Simulation summary

Within LDA (VWN), LiICl2 (R-3m) is found to have a theoretical direct gap E$_g$,dir of 2.167 eV. barium peroxide (Cmcm) (-3.6% axial strain along [010] at fixed cross-section) was studied in HSE06, where its theoretical direct gap E$_g$,dir equals 4.506 eV. Au$_2$S$_3$Si (Cmc2$_1$) (same cell size and shape as Ag$_2$SiS$_3$) was studied in HISS, where its theoretical direct gap E$_g$,dir equals 2.613 eV. Within SCAN+rVV10, Al$_2$Ga$_3$P$_2$Sb$_3$ (R3m) is found to have a theoretical direct gap E$_g$,dir of 0.363 eV. germanium nitride (P31c) (+2.4% axial strain along [11$\bar{2}$0] at fixed cross-section) was studied in HSE06, where its theoretical direct gap E$_g$,dir equals 3.503 eV. Within r2SCAN, Al$_2$GaInP$_4$ (P$\bar{4}$m2) is found to have a theoretical direct gap E$_g$,dir of 1.986 eV. CdF$_6$Rb$_2$Zn (Fm$\bar{3}$m) was studied in HSE06, where its theoretical direct gap E$_g$,dir equals 5.602 eV. Within HISS, Ba$_2$CaNa$_3$P$_2$Sb (Amm2) is found to have a theoretical direct gap E$_g$,dir of 1.798 eV. AlGaPSb (I2$_1$2$_1$2$_1$) was studied in LDA, where its theoretical direct gap E$_g$,dir equals 0.469 eV. Within HSE06, Al$_2$As$_4$BGa (Amm2) is found to have a theoretical direct gap E$_g$,dir of 1.112 eV. CuAlSn2O6 (R3) (at 8 GPa) was studied in HSEsol (remark: doubtful), where its theoretical direct gap E$_g$,dir equals 1.372 eV. Within RS-DDH+SOC, Ag2InGaSe4 (I-4) is found to have a theoretical direct gap E$_g$,dir of 0.984 eV. As measured, AgGa0.5In0.5Se2 (alloy, I-42d) has a band gap of 1.4 eV (optical transmission edge). Within PBEsol, platinum diselenide (Fd$\bar{3}$m) (same cell size and shape as PtS$_2$) is found to have a theoretical direct gap E$_g$,dir of 0.392 eV. NS (P21/c) (at 3 GPa) was studied in rev-vdW-DF2 (remark: doubtful: a label or description may not fit the structure that was computed), where its theoretical direct gap E$_g$,dir equals 2.063 eV. Bi$_4$O$_2$S$_2$SeTe (Cm) was studied in rVV10, where its theoretical direct gap E$_g$,dir equals 0.708 eV. RbLiI2 (Cmcm, #63) was studied in BEEF-vdW, where its theoretical direct gap E$_g$,dir equals 3.891 eV.